{"formula": "LaN2", "sg": "I4/mmm", "case": "point defect C_N, dopant: C, 6.25%", "xc": "HSE06", "density of states within about 0.4 eV of the Fermi level [states/eV per atom]": 0.418}
{"formula": "Pt3AuZn4", "sg": "P4/mmm", "case": "(110) surface, 8.1 Å film", "xc": "HISS", "work function [eV]": 4.77}
{"formula": "1T-HfTe2", "sg": "P-3m1", "case": "point defect Pb_Hf, 1/9 substitution", "xc": "BEEF-vdW", "substitution energy [eV]": 2.60}
{"formula": "HgZn3SSe3", "sg": "P1", "case": "neutral point defect S_Se (next to 1 Hg and 3 Zn), 32-atom supercell", "xc": "PBEsol", "theoretical widest gap near the Fermi level [eV]": 0.537, "theoretical gap between filled and empty levels [eV]": 0.537}
{"formula": "Al4Ti3C6", "sg": "R-3m", "case": "neutral Al-on-Ti antisite (site 1 of 2), 52-atom cell, from the pure elements", "xc": "PBEsol", "defect formation energy [eV]": 3.29}
{"formula": "SrMoWS6", "sg": "C2", "xc": "r2SCAN", "energy of mixing from SrW2S6 and SrMo2S6 in the C2/m structure [meV/atom]": -1.927}
{"formula": "Ti3Ir2Zn3", "sg": "P-62m", "xc": "HSEsol", "density of states within about 0.4 eV of the Fermi level [states/eV per atom]": 0.481}
{"formula": "MgAl2O4 spinel", "case": "point defect Mo_Al, 1/16 substitution", "xc": "BLYP", "remark": "doubtful: differences from other cells or methods may come from unequal k-meshes, smearings or other settings", "largest spin moment on one atom [μB]": 2.335}
{"formula": "(100)-oriented Ta2InSe2S2 surface", "sg": "Imm2", "case": "slab thickness = 5.1 Å", "xc": "PBEsol", "surface energy [J/m2]": 1.01}
{"formula": "MgV2P2O10", "sg": "C2/m", "case": "Cr substituting for V, 1 in 6", "xc": "PBEsol", "net spin moment of the cell [μB]": 7, "largest spin moment on one atom [μB]": 1.658}
{"formula": "HfRu2Ge", "sg": "Fm-3m", "xc": "HSE12s", "theoretical smallest direct gap [eV]": 0.708}
{"formula": "(10-11)-oriented Sc3Zr2N4 surface", "sg": "R-3m", "case": "slab thickness = 11.0 Å", "xc": "LDA", "work function [eV]": 3.80}
{"formula": "(11-20)-oriented BaSrIrGa surface", "sg": "R3m", "case": "slab thickness = 8.7 Å", "xc": "LDA", "work function [eV]": 2.97}
{"formula": "(100)-oriented Ga2AsSb surface", "sg": "Pmn21", "case": "slab thickness = 10.4 Å", "xc": "HSE06", "mean distance to the nearest neighbour [Å]": 2.500, "distance between the film's outermost nuclei [Å]": 9.137, "shortest distance between two atoms [Å]": 2.425}
{"formula": "Pd4Cu3Sn2", "sg": "C2/m", "case": "neutral point defect Sn_Cu (next to 8 Pd and 4 Sn), 36-site supercell, all Δμ = 0 relative to the elemental phases", "xc": "PBEsol", "defect formation energy [eV]": 0.56}
{"formula": "Sr2Cu2CoO2S2", "sg": "I4/mmm", "experimental value": "ordered moment = 3.8 μB (for Co, 5 K, powder neutron diffraction)", "xc": "r2SCAN", "remark": "doubtful: the run may have ended in a false, metastable or unconverged electronic or spin state", "density of states within about 0.2 eV of the Fermi level [states/eV per atom]": 0.242, "spin polarisation near the Fermi level [%]": -75.84, "largest spin moment on one atom [μB]": 2.017}
{"formula": "CaH2PbO2Br2", "sg": "Cm", "case": "point defect F_O (3-fold site), 1/8 substitution", "xc": "HSE06", "theoretical widest gap near the Fermi level [eV]": 3.806, "theoretical gap between filled and empty levels [eV]": 0.000}
{"formula": "(11-20)-oriented GaAl3P2As2 surface", "sg": "P3m1", "case": "slab thickness = 7.9 Å", "xc": "r2SCAN", "ionization energy [eV]": 5.80}
{"formula": "(101)-oriented Ti5AlPb2 surface", "sg": "I4/mcm", "case": "slab thickness = 4.6 Å", "xc": "PBEsol", "density of states within about 0.2 eV of the Fermi level [states/eV per atom]": 1.493}
{"formula": "PbCd5S2Se4", "sg": "Cm", "case": "neutral Se vacancy (site 2 of 4), 36-atom cell", "xc": "DD-PBE0+SOC", "theoretical widest gap near the Fermi level [eV]": 1.550, "theoretical gap between filled and empty levels [eV]": 1.550}
{"formula": "Mg4Zn2S4TeSe", "sg": "Cm", "xc": "PBEsol", "density [g/cm³]": 3.324, "mean distance to the nearest neighbour [Å]": 2.405, "lattice constant a [Å]": 7.051, "lattice constant b [Å]": 12.04, "lattice constant c [Å]": 6.622, "β of the conventional cell [°]": 90.22}
{"formula": "kesterite Cu2ZnGeS4", "sg": "I-4", "experimental value": "band gap = 2.25 eV (single crystal, spectroscopic ellipsometry at room temperature)", "xc": "HSE12", "theoretical widest gap near the Fermi level [eV]": 2.305, "theoretical gap between filled and empty levels [eV]": 2.305}
{"formula": "Ba2YAuO6", "sg": "Fm-3m", "xc": "HISS", "theoretical widest gap near the Fermi level [eV]": 4.248, "theoretical gap between filled and empty levels [eV]": 4.248}
{"formula": "HfRu3C", "sg": "Pm-3m", "case": "Ta substituting for Hf, 1 in 8", "xc": "PBEsol", "substitution energy [eV]": 1.00}